DFT results

Crystal & Space group & System & expt. & Method & Result \\
\hline
Hf$_{5}$ZrN$_{6}$ & P$\bar{6}$m2 & - & - & MACE-MPA-0 (machine-learned potential) & lowest ω$_{opt}$(Γ) (< 0 if imaginary) 60.34 cm^-1 \\
In$_{4}$PAsSb$_{2}$ & P1 & - & - & PET-OMat-S (machine-learned potential) & lowest ω$_{opt}$(Γ) (< 0 if imaginary) 32.23 cm^-1 \\
C & R$\bar{3}$ & - & C (diamond, Fd-3m): refractive index = 2.417 (visible light); C (graphite, P63/mmc): size of the birefringence = 0.5 (single crystal); C (tetrahedrally coordinated): electronic permittivity = 5.66 & GGA-PBE & lowest ω$_{opt}$(Γ) (< 0 if imaginary) 710.3 cm^-1; average electronic part of the relative permittivity 7.250; long-wavelength refractive index n$_{∞}$ averaged over polarisation directions 2.693; extraordinary minus ordinary refractive index -0.050 \\
MgPbO$_{2}$ & P4/nmm & +1.6% strain applied along the [001] axis & - & GGA-PBEsol & lowest ω$_{opt}$(Γ) (< 0 if imaginary) -95.71 cm^-1; average electronic part of the relative permittivity 4.378 \\
L21 LuCu$_{2}$In & - & - & - & GGA-PBEsol & lowest ω$_{opt}$(Γ) (< 0 if imaginary) 123.9 cm^-1 \\
half-Heusler LiMgP & - & +1% strain applied along the [110] axis & - & GGA-PBEsol & lowest ω$_{opt}$(Γ) (< 0 if imaginary) 299.8 cm^-1; average electronic part of the relative permittivity 7.032; long-wavelength refractive index n$_{∞}$ averaged over polarisation directions 2.652 \\
CoMoSi$_{2}$ & P4/mmm & - & - & PET-OMat-S (machine-learned potential) & lowest ω$_{opt}$(Γ) (< 0 if imaginary) 91.12 cm^-1 \\
cubic SrTiO3 & Pm-3m & - & electronic permittivity = 5.1 (cubic perovskite, single crystal, ellipsometry) & GGA-PBE & lowest ω$_{opt}$(Γ) (< 0 if imaginary) -138.1 cm^-1; average electronic part of the relative permittivity 6.287 \\
CaCdO$_{2}$ & P4/mmm & (001)-plane biaxial strain: +1.2% & - & PET-OMAD-S (machine-learned potential) & lowest ω$_{opt}$(Γ) (< 0 if imaginary) 126.7 cm^-1 \\
VMnO$_{3}$ & R32 & - & - & SevenNet-l3i5 (machine-learned potential) & lowest ω$_{opt}$(Γ) (< 0 if imaginary) -144.1 cm^-1 \\
YScN$_{2}$ & P4/mmm & +2% strain applied along the [110] axis & - & DFT-LDA & lowest ω$_{opt}$(Γ) (< 0 if imaginary) -188.0 cm^-1 \\
SnGe2Si3N8 & C2/m & - & - & PET-OMat-S (machine-learned potential) & lowest ω$_{opt}$(Γ) (< 0 if imaginary) 120.4 cm^-1 \\
PbSnCl$_{4}$ & P4/nmm & - & - & rVV10 & lowest ω$_{opt}$(Γ) (< 0 if imaginary) -54.24 cm^-1 \\
chalcopyrite AgAlSe$_{2}$ & I$\bar{4}$2d & (110)-plane biaxial strain: -3% & - & GGA-PBE & lowest ω$_{opt}$(Γ) (< 0 if imaginary) 16.79 cm^-1 \\
Ge2ZrTiO6 & Pmm2 & - & - & r²SCAN & lowest ω$_{opt}$(Γ) (< 0 if imaginary) -201.8 cm^-1 \\
cubic Li$_{3}$Bi & Fm$\bar{3}$m & -1.5% strain applied along the [111] axis & - & GGA-PBEsol & lowest ω$_{opt}$(Γ) (< 0 if imaginary) 169.5 cm^-1 \\
Y3GaO6 & R3 & - & - & SevenNet-0 (machine-learned potential) & lowest ω$_{opt}$(Γ) (< 0 if imaginary) 141.4 cm^-1 \\
Ni2MnTl & Fm-3m & - & - & WC & lowest ω$_{opt}$(Γ) (< 0 if imaginary) 165.4 cm^-1 \\
Pb3SiS8 & R-3m & - & - & PET-OMAD-S (machine-learned potential) & lowest ω$_{opt}$(Γ) (< 0 if imaginary) 37.18 cm^-1 \\
Pd3Al & Pm-3m & - & - & GGA-PBEsol & lowest ω$_{opt}$(Γ) (< 0 if imaginary) 128.8 cm^-1 \\
cubic perovskite KNbO$_{3}$ & - & -1.2% strain applied along the [111] axis & unstrained KNbO3 (Amm2): refractive index = 2.2912 (single crystal, at 600 nm), size of the birefringence = 0.1478 (single crystal); unstrained KNbO3 (Pm-3m): electronic permittivity = 4.69 & GGA-PBEsol & lowest ω$_{opt}$(Γ) (< 0 if imaginary) -182.9 cm^-1; average electronic part of the relative permittivity 6.461; long-wavelength refractive index n$_{∞}$ averaged over polarisation directions 2.542; extraordinary minus ordinary refractive index -0.006 \\
BaSrNb2O6 & Fm-3m & - & - & MACE-MPA-0 (machine-learned potential) & lowest ω$_{opt}$(Γ) (< 0 if imaginary) -51.10 cm^-1 \\
ordered Si$_{1.5}$Ge$_{0.5}$C & P6$_{3}$mc & - & - & PET-OMat-S (machine-learned potential) & lowest ω$_{opt}$(Γ) (< 0 if imaginary) 51.96 cm^-1 \\
ordered AlP$_{0.5}$As$_{0.5}$ & R3m & - & - & DFT-LDA & lowest ω$_{opt}$(Γ) (< 0 if imaginary) 62.45 cm^-1; average electronic part of the relative permittivity 8.851; long-wavelength refractive index n$_{∞}$ averaged over polarisation directions 2.975; extraordinary minus ordinary refractive index 0.000 \\
ordered Nb$_{0.75}$Ta$_{0.25}$O$_{2}$ & Cmmm & - & - & SevenNet-0 (machine-learned potential) & lowest ω$_{opt}$(Γ) (< 0 if imaginary) 63.56 cm^-1 \\
GeZrO4 & P4/mmm & - & - & SevenNet-l3i5 (machine-learned potential) & lowest ω$_{opt}$(Γ) (< 0 if imaginary) -325.6 cm^-1 \\
Be$_{2}$Cd$_{2}$Se$_{3}$Te & Pmm2 & - & - & GGA-PBE & lowest ω$_{opt}$(Γ) (< 0 if imaginary) 42.49 cm^-1 \\
PtFe$_{3}$ & P4/mmm & lattice fixed to that of MnFe$_{3}$ & - & GGA-PBEsol & lowest ω$_{opt}$(Γ) (< 0 if imaginary) 172.1 cm^-1 \\
In3AlGa2Sb6 & P31m & - & - & PET-OMat-S (machine-learned potential) & lowest ω$_{opt}$(Γ) (< 0 if imaginary) 33.13 cm^-1 \\
Ba2GaSbO6 & P4/mmm & - & - & GGA-PBEsol & lowest ω$_{opt}$(Γ) (< 0 if imaginary) 101.1 cm^-1 \\
Ta4MoC5 & R-3m & - & - & PET-MAD-S 1.6 (machine-learned potential) & lowest ω$_{opt}$(Γ) (< 0 if imaginary) 71.66 cm^-1 \\
NiSi2 & Fm-3m & -2% uniaxial strain along [110] & - & GFN1-xTB (tight binding) & lowest ω$_{opt}$(Γ) (< 0 if imaginary) 131.5 cm^-1 \\